First-principles data

According to MACE-MPA-0 (machine-learned potential), antimony substituting for selenium in Cu$_{3}$AsSe$_{4}$ (space group P$\bar{4}$3m, cubic) (1 out of 16) has a substitutional energy of 0.51 eV. According to r2SCAN meta-GGA, the (110) surface of Cu$_{2}$HfS$_{3}$ (space group C2/m, monoclinic) (thickness t = 7.2 Å) has a surface energy σ of 0.59 J/m^2. According to HISS, RbNbAsO$_{5}$Cl (space group P4/nmm, tetragonal) has a computed largest E$_{g}$ near the Fermi energy of 5.758 eV and a computed energy separation between the highest filled and lowest empty states of 5.758 eV. According to PET-OMat-S (machine-learned potential), La$_{2}$CuPd$_{5}$Al (space group Cm, monoclinic) has a bulk modulus K of 99 GPa. At the OFR2 level, CsAuTeSe$_{2}$ (space group C2/c, monoclinic) (remark: doubtful: it includes the strain energy of another functional's geometry) shows a ΔH$_{f}$ of -0.50 eV per atom. According to TM, ZrTaSnSe$_{6}$ (space group Cm, monoclinic) (remark: doubtful: it includes the strain energy of another functional's geometry) has a ΔH$_{f}$ of -0.86 eV per atom. According to MS0, WMo$_{2}$Se$_{3}$Te$_{3}$ (space group Cm, monoclinic) has a computed E$_{g}$ (direct) of 1.419 eV. According to DFT (PBEsol), Y6Cu6In2Ge (space group C2/m) has a V/N of 20.0 A^3/atom. According to HSEsol, the (100) surface of GeSc2Te4 (space group I-4m2) (5.8 Å film) has an ionisation energy of 5.33 eV. According to WC, a sheet of GeSe (space group R$\bar{3}$m, rhombohedral) (layer count 4) has a computed VBM–CBM gap of 0.30 eV. When GeSe (Pnma) is measured, the band gap is 1.26 eV (nanostructure, 4 layers, diffuse reflectance). At the DFT (PBEsol) level, EuZn$_{2}$SiGe (space group Cmcm, orthorhombic) shows a theoretical density of 7.016 g/cm3, a mean nearest-neighbour (NN) spacing of 2.591 angstrom, a lattice parameter along the a axis of 5.926 angstrom, a lattice parameter b of 10.37 angstrom, a lattice constant c of 5.906 angstrom and an average distance between Si and its 5 nearest neighbours of 2.462 angstrom. According to r2SCAN meta-GGA, the (100) surface of CaLa$_{2}$ThN$_{4}$ (space group I4/mmm, tetragonal) (thickness t = 7.7 Å) has an EA of 1.38 eV. At the SCAN+rVV10 level, Mg$_{6}$TiO$_{8}$ (space group Fm$\bar{3}$m, cubic) (remark: doubtful: it includes the strain energy of another functional's geometry) shows a ΔH$_{f}$ of -3.17 eV per atom. According to r2SCAN+rVV10, the (100) surface of Ni2AuIn2 (space group P4/mbm) (6.9 Å film) has a surface energy σ of 1.72 J/m^2. At the HLE17 level, MgPb$_{2}$SnSe$_{4}$ (space group P$\bar{1}$, triclinic) shows a computed largest E$_{g}$ near the Fermi energy of 1.151 eV and a computed energy separation between the highest filled and lowest empty states of 1.151 eV. According to optB86b-vdW+U, manganese substituting for calcium in Ca$_{2}$SnO$_{4}$ (space group Pbam, orthorhombic) (1 out of 8) has a total spin moment m$_{s}$ of the cell of 5.001 μ_B and a largest atomic spin magnetic moment of 4.629 μ_B.